Simulation summary

cubic H (hydrogen) (Pa-3), 1 GPa by RS-DDH → calculated band gap 13.86 eV [experiment: H2 (solid, P63/mmc) at ambient pressure: optical gap 11.1 eV (solid hydrogen, absorption edge, approximate)]
HfTiN2O (I4mm) by HSE12 → calculated band gap 2.52 eV
orthorhombic HfRhPt (Imm2) by MS-PBEl → calculated band gap 0.00 eV
trigonal LaYGa2In2 (P-3m1) by TM → calculated band gap 0.00 eV
BaTiNb2O8 (C2/m) by MS0 → calculated band gap 3.54 eV
tetragonal Ag2ZnPbTe4 (I-42m) by GGA-PBEsol → calculated band gap 0.00 eV
orthorhombic BiNbO4 (bismuth orthoniobate) (Cmc2_1), (001) biaxial strain, ε = +2% by HSE06 hybrid DFT → calculated band gap 3.53 eV [experiment: unstrained BiNbO4 (phase not stated): band gap 3.5 eV]
A15 Nb3Si (Pm-3n) by AM05 → calculated band gap 0.00 eV [experiment: band gap 0 eV (A15, a metal, no gap)]
hexagonal SrAlGa4 (P6/mmm), lattice parameters set to SrMgGa4 values by HISS → calculated band gap 0.00 eV
rhombohedral Gd3GaO6 (R3) by r2SCANh → calculated band gap 5.21 eV
rhombohedral Ca3Zn3BiAs2H3 (R3) by r2SCAN meta-GGA → calculated band gap 1.46 eV
Nb3Bi (Pm-3n) by r2SCAN meta-GGA → calculated band gap 0.00 eV [experiment: band gap 0 eV (A15, a metal, no gap)]
tetragonal In2SnTe (I-42d) by PBE0 (remark: doubtful: the gap is so narrow that the bands may be crossed or inverted) → calculated band gap 0.11 eV
trigonal Mn2RuC6As6 (P-31m) by DFT-LDA → calculated band gap 0.00 eV
orthorhombic La2CuAsS5 (Ima2) by HISS → calculated band gap 2.88 eV
RbK2Cu3As2 (R-3m) by DD-RSH-CAM → calculated band gap 2.60 eV
Mg2ScPd2 (C2/m), -0.8% uniaxial strain along [001] by HSE06 hybrid DFT → calculated band gap 0.00 eV
trigonal MgZn5S3Se3 (P3m1), (0001) biaxial strain, ε_∥ = +2.4%, ε_⊥ = 0 by HSE06 hybrid DFT → calculated band gap 2.65 eV
Mg3In (P63/mmc) by vdW-DF-cx → calculated band gap 0.00 eV [experiment: Mg3In (AuCu3 type, Pm-3m): band gap 0 eV (a metal, no gap)]
monoclinic Cu2CdSiSTe2Se (Cm) by DFT-LDA → calculated band gap 0.28 eV
fcc Y (Fm-3m) by DFT-LDA → calculated band gap 0.00 eV [experiment: Y (phase not stated): band gap 0 eV (metallic, no gap)]
orthorhombic Ba2SiO4 (dibarium silicate) (Fddd) by MS0 → calculated band gap 4.70 eV
Na2PdSe2 (Cmc21) by GW (G0W0 from r2SCAN) → calculated band gap 1.77 eV
rhombohedral KYS2 (R-3m) by GAM → calculated band gap 2.57 eV [experiment: KYS2 (R-3m): band gap 4.01 eV (doped, band edge in photoluminescence excitation)]
orthorhombic ordered Hf0.25Ti0.75 (Cmcm) by rev-vdW-DF2 → calculated band gap 0.00 eV
tetragonal ordered BeGe0.5Si0.5P2 (I-4) by evGW@r2SCAN → calculated band gap 1.86 eV
trigonal InAl5AsSb5 (P3m1), (11-20) biaxial strain, ε = +3% by GGA-PBEsol (remark: doubtful: the gap is so narrow that the bands may be crossed or inverted) → calculated band gap 0.12 eV
trigonal IrPt2Al2 (P-3m1), 10 GPa by sX-LDA → calculated band gap 0.00 eV
LaCoCd5 (P4/mmm) by GGA-PBEsol → calculated band gap 0.00 eV
monoclinic RbTlS5 (Cm) by DD-PBE0 → calculated band gap 2.83 eV
PbCdSeTe (R3m) by DFT-LDA → calculated band gap 0.00 eV
rhombohedral MgHfO3 (magnesium hafnate) (R-3) by MS0 → calculated band gap 5.60 eV